* Ta<sub>2</sub>Ru<sub>3</sub>IrAl<sub>2</sub> [P4mm, no. 99]: DFT-PBEsol electronic density of states near the Fermi level (within about 0.4 eV) 0.534 states/eV per atom
* BaAg<sub>4</sub>As<sub>2</sub>(0 0 1) surface [P4<sub>2</sub>/mnm, no. 136], d<sub>slab</sub> = 4.3 Å: vdW-DF2 ionization potential 2.66 eV
* TiAl<sub>2</sub> [P6<sub>3</sub>/mmc, no. 194]: DFT-HSE06 electronic density of states near the Fermi level (within about 0.4 eV) 0.279 states/eV per atom
* LaAg<sub>2</sub>Si<sub>2</sub>(1 0 0) surface [I4/mmm, no. 139], d<sub>slab</sub> = 6.4 Å: DFT-PBEsol surface energy σ 1.47 J m⁻²
* YHf<sub>2</sub>Rh<sub>3</sub>(1 0 1) surface [P4/mmm, no. 123], d<sub>slab</sub> = 9.2 Å: DFT-HSE06 calculated energy gap 0.00 eV
* HfAuIn [P-6m2, no. 187], Cu replacing Au, substitution level 1/12: DFT-r2SCAN (remark: doubtful) electronic density of states near the Fermi level (within about 0.4 eV) 0.448 states/eV per atom
* Ba<sub>2</sub>Pd<sub>4</sub>ZnIn<sub>3</sub> [C222, no. 21], neutral Ba monovacancy, supercell of 30 atoms: DFT-r2SCAN electronic density of states near the Fermi level (within about 0.4 eV) 0.466 states/eV per atom
* copper disulphide (CuS<sub>2</sub>) [R-3m, no. 166], (11-20) surface, d<sub>slab</sub> = 12.7 Å: vdW-DF-C09 vacuum work function 5.01 eV
* K3BiAs6Se12 [P-3]: DFT-r2SCAN unit-cell parameter a 9.842 Å, lattice parameter c 7.891 Å [lab value: a = 9.748, c = 7.652 Å (single crystal)]
* Ta5Nb2Co6 [R-3m], (10-11) surface, 8.4 Å film: DFT-HSE06 calculated energy gap 0.00 eV
* MgRh<sub>4</sub>In<sub>3</sub> [I4/mmm, no. 139]: vdW-DF-cx (remark: doubtful: it includes the strain energy of another functional's geometry) E<sub>f</sub> -0.49 eV atom⁻¹
* NaMgSb [P4/nmm], Sn substituting for Sb, 1 in 16: N12 substitutional energy 1.09 eV
* Ru<sub>6</sub>Al<sub>5</sub>P [C2/m, no. 12], Zn replacing Al (site 2 of 3), substitution level 1/10: DFT-r2SCAN substitutional energy 1.76 eV
* Ca2Mn2P2N [C2/m]: MACE-MPA-0 (machine-learned potential) (remark: without LO-TO splitting) highest Γ-point phonon frequency 576 1/cm
* BaMg<sub>2</sub>P<sub>2</sub>O<sub>8</sub>(10-11) surface [P-3, no. 147], d<sub>slab</sub> = 8.0 Å: DFT-HSE06 surface energy σ 0.42 J m⁻²
* Hf<sub>4</sub>IrZn<sub>3</sub> [Pmmm, no. 47], neutral Hf monovacancy (next to 6 Hf, 4 Ir and 4 Zn), vs. pure elements, 32 atoms/cell: DFT-PBEsol E<sub>form</sub> 1.83 eV
* Li<sub>2</sub>InSbSe<sub>4</sub>(1 0 0) surface [I-4m2, no. 119], d<sub>slab</sub> = 13.9 Å: DFT-r2SCAN surface energy σ 0.25 J m⁻²
* PdSn<sub>5</sub> [Fmmm, no. 69], Co replacing Pd, substitution level 1/4: DFT-HSE06 (remark: doubtful: it includes the strain energy of another functional's geometry) substitutional energy 2.09 eV
* MnSb<sub>4</sub>Se<sub>7</sub> [C2/m, no. 12]: r2SCAN+rVV10 (remark: not the ground state) calculated max. energy gap near E<sub>F</sub> 0.476 eV, calculated E<sub>LUMO</sub> − E<sub>HOMO</sub> 0.476 eV
* Ta3Pd [Cmmm]: PET-OMat-S (machine-learned potential) cell volume per atom 17.4 Å3/atom
* TiV<sub>5</sub>CrMo [Immm, no. 71]: DFT-r2SCAN crystal density 6.844 g/cm³, avg. NN distance r<sub>NN</sub> 2.609 Å, average distance between Mo and its 8 nearest neighbours 2.609 Å, average distance between Cr and its 8 nearest neighbours 2.609 Å
* MnZn<sub>2</sub>N<sub>3</sub>(1 0 0) surface [Cmc2<sub>1</sub>, no. 36], d<sub>slab</sub> = 9.4 Å: DFT-PBEsol (remark: not the ground state) net magnetic moment μ 0.29 μB per atom
* PtPd<sub>2</sub>Ni<sub>5</sub>Ge<sub>8</sub> [Pm, no. 6]: WC electronic density of states near the Fermi level (within about 0.4 eV) 0.324 states/eV per atom
* CoPd5 [Cmmm]: DFT-r2SCAN frequency of the lowest Γ-point optical mode (negative values denote imaginary frequencies) 114.8 1/cm